* Ba₂Fe₃O₈ in P1̄: r2SCAN+U cell volume per atom 14.1 Å^3/atom
* VMnRu in I4mm: r2SCAN cell volume per atom 13.7 Å^3/atom
* Cr₅Ni₅Rh₂ in C2/m: r2SCAN cell volume per atom 12.1 Å^3/atom
* LaCoIn2Bi in P4/mmm: r2SCAN+rVV10 cell volume per atom 25.2 Å^3/atom
* Zr6TiBi2 in P-62m: r2SCAN cell volume per atom 23.2 Å^3/atom
* C4H12I3O2S2Tl in C2/c: r2SCAN+rVV10 cell volume per atom 16.3 Å^3/atom [expt.: volume 17.05 Å³/atom (298 K, diffraction)]
* LaY in R3̄m: r2SCAN cell volume per atom 34.8 Å^3/atom
* Mg2MnSc3S8 in C2/m: r2SCAN cell volume per atom 21.1 Å^3/atom
* AcNp₂F₁₁ in Ibam: r2SCAN+U cell volume per atom 18.9 Å^3/atom
* wolframite-type MgMoO₄: r2SCAN cell volume per atom 10.9 Å^3/atom [expt.: MgMoO4 (C2/m): volume 13.23 Å³/atom (293 K, diffraction)]
* TaVS in P2₁/c: r2SCAN cell volume per atom 14.6 Å^3/atom
* Pt₂CoAl in I4/mmm: r2SCAN cell volume per atom 13.8 Å^3/atom
* Tl₂Mn₃Cl₈ in C2/m: r2SCAN+U+rVV10 cell volume per atom 27.4 Å^3/atom
* AgBi₂CuO₂Se₂ in P4̄m2: r2SCAN cell volume per atom 18.2 Å^3/atom
* Y₂ZnIn in P4/mmm: r2SCAN cell volume per atom 24.5 Å^3/atom
* Li₃Cu₂PtO₆ in C2/m: r2SCAN cell volume per atom 9.1 Å^3/atom
* Ti4Mo3Pt in Pmmm: r2SCAN cell volume per atom 15.6 Å^3/atom
* C₁₂H₉Cl₅FeN₃P₃ in P2₁/m: r2SCAN+rVV10 cell volume per atom 14.0 Å^3/atom
* Fe4Ni5Pt4 in I4/m: r2SCAN cell volume per atom 12.7 Å^3/atom
* La₃RhGa in C2/m: r2SCAN cell volume per atom 29.0 Å^3/atom
* ZnGe(PO₄)₂ in C2/m: r2SCAN cell volume per atom 10.7 Å^3/atom
* La2NiCoO6 in P21/c: r2SCAN+U cell volume per atom 11.5 Å^3/atom
* KNaMnS₃ in Cmcm: r2SCAN+rVV10 cell volume per atom 24.1 Å^3/atom
* HfGa₂ in I4₁/amd: r2SCAN cell volume per atom 17.2 Å^3/atom [expt.: volume 17.36 Å³/atom (diffraction)]